| formula | space group | case | method | remark | result | lab value |
|---|---|---|---|---|---|---|
| PtPd<sub>2</sub>Cu | P4/mmm, #123 | - | HSEsol | - | computed band gap E<sub>g</sub> 0.00 eV | - |
| MgHgZn<sub>2</sub>S<sub>4</sub> | R3m, #160 | +1.2% (0001) biaxial strain | hybrid DFT (HSE06) | - | average volume per atom 22.4 Å³ per atom | - |
| MgNbCuNi | F-43m, #216 | - | RPA@r²SCAN | - | enthalpy of formation -0.04 eV/atom | - |
| chalcopyrite MgSiP<sub>2</sub> | - | - | DFT (LDA) | doubtful | mean electronic dielectric constant ε<sub>∞</sub> 8.887; direction-averaged n(0) 2.981 | electronic permittivity = 7.423 (single crystal, in the basal plane, ellipsometry) |
| CaLiSn | I4/mmm, #139 | at the lattice parameters of CaLiBi | DFT (r2SCAN) | - | softest optical mode frequency at q = 0 (negative if unstable) 58.81 cm^-1 | - |
| CuAl<sub>2</sub>Si | P6<sub>3</sub>/mmc, #194 | - | DFT-PBEsol | without LO-TO splitting | ω<sub>max</sub>(Γ) 324 cm^-1 | - |
| Cd<sub>4</sub>SnSSe<sub>4</sub> | R3m, #160 | at the lattice parameters of Pb<sub>4</sub>SnSSe<sub>4</sub> | PET-MAD-S 1.6 (machine-learned potential) | - | softest optical mode frequency at q = 0 (negative if unstable) -34.12 cm^-1 | - |
| SrInN | P4/nmm, #129 | - | TM | - | average volume per atom 20.5 Å³ per atom | - |
| Na6AgAuO2 | P-6m2 | - | SevenNet-0 (machine-learned potential) | - | G<sub>VRH</sub> 6.61 GPa; aggregate Young's modulus Y (VRH) 17.47 GPa; C11 23.61 GPa; C12 7.86 GPa; C13 9.51 GPa; C33 58.09 GPa | - |
| V<sub>2</sub>Pd<sub>2</sub>C | R-3m, #166 | - | PET-OMat-S (machine-learned potential) | - | C44 62.68 GPa; Voigt-Reuss-Hill Poisson ratio ν<sub>VRH</sub> 0.297; isotropic aggregate V<sub>P</sub> 5.750 km/s; shear sound speed (polycrystalline) 3.091 km/s; Debye temperature derived from elastic moduli 441.3 K | - |
| KAlS2 | I-42d | - | rev-vdW-DF2 | - | average volume per atom 24.7 Å³ per atom | - |
| Hg<sub>2</sub>Zn<sub>3</sub>Se<sub>4</sub>Te | R3m, #160 | 8 GPa | r²SCANh | - | computed minimum direct energy gap 0.823 eV | - |
| In<sub>5</sub>AlAs<sub>2</sub>Sb<sub>4</sub> | P3m1, #156 | - | DFT (r2SCAN) | - | enthalpy of formation -0.27 eV/atom | - |
| wurtzite H<sub>4</sub>NF | - | 3 GPa | DFT-PBEsol | - | average volume per atom 9.2 Å³ per atom | H4NF (P63mc) at ambient pressure: volume = 10.17 Å³/atom (diffraction) |
| Sr<sub>2</sub>CuInO<sub>3</sub>Se | P4/nmm, #129 | at the lattice parameters of Sr<sub>2</sub>CuInO<sub>3</sub>S | DFT (r2SCAN) | - | softest optical mode frequency at q = 0 (negative if unstable) -43.42 cm^-1 | - |
| CsRbSeF<sub>6</sub> | P3m1, #156 | - | PET-MAD-S 1.6 (machine-learned potential) | - | enthalpy of formation -2.42 eV/atom | - |
| Sr<sub>2</sub>HfO<sub>4</sub> | Pbam, #55 | -3% (001) biaxial strain | r²SCAN+D3(BJ)-ATM | - | average volume per atom 14.1 Å³ per atom | - |
| D0a TiCu<sub>3</sub> | - | -3% [010] uniaxial strain | hybrid DFT (HSE06) | without LO-TO splitting | ω<sub>max</sub>(Γ) 267 cm^-1 | - |
| GaAl<sub>2</sub>BN<sub>4</sub> | I-4, #82 | - | AM05 | - | conduction-band effective mass 0.46 m0 | - |
| ordered Sn<sub>0.4</sub>Si<sub>0.2</sub>Ge<sub>0.4</sub> | R3m, #160 | 2 GPa | DFT-PBEsol | - | softest optical mode frequency at q = 0 (negative if unstable) 26.58 cm^-1 | - |
| TiPb<sub>2</sub>O<sub>6</sub> | P-31m, #162 | - | WC | - | computed band gap E<sub>g</sub> 0.40 eV | - |
| MgZn<sub>3</sub>S<sub>2</sub>Te<sub>2</sub> | C2, #5 | +0.8% [100] uniaxial strain | hybrid DFT (HSE06) | - | computed band gap E<sub>g</sub> 2.62 eV | - |
| CuO | P4<sub>2</sub>/mmc, #131 | +2.4% [001] uniaxial strain | DFT (r2SCAN) | - | average volume per atom 10.8 Å³ per atom | unstrained CuO (C2/c): volume = 9.85 Å³/atom (diffraction) |
| NbRuNiAl | I-4m2, #119 | 6 GPa | DFT (LDA) | - | computed band gap E<sub>g</sub> 0.00 eV | - |